DFT results

monoclinic NiIrCl6 (C2, No. 5), under uniaxial strain of -1.5% in the [100] direction; LDA; magnetic moment 0.1 μB per atom
hexagonal LuTe (P6_3/mmc, No. 194); GGA-PBE (remark: doubtful); formation energy -1.1 eV per atom
Li5AgCl6 (C2/m), +2% biaxial strain in the (010) plane, other dimensions held; PET-OMAD-S+D3(BJ) (machine-learned potential); energy relative to the unstrained cell 3.882 meV/atom; mean in-plane stress, positive in tension 1.829 GPa
tetragonal LiFePO4 (I-4, No. 82); HSE06; magnetic moment 0.6 μB per atom; vs experiment: LiFePO4 (orthorhombic olivine, Pnma): saturation moment per atom = 0.6286 μB (single crystal, in a saturating field, 5 K, pulsed-field magnetization)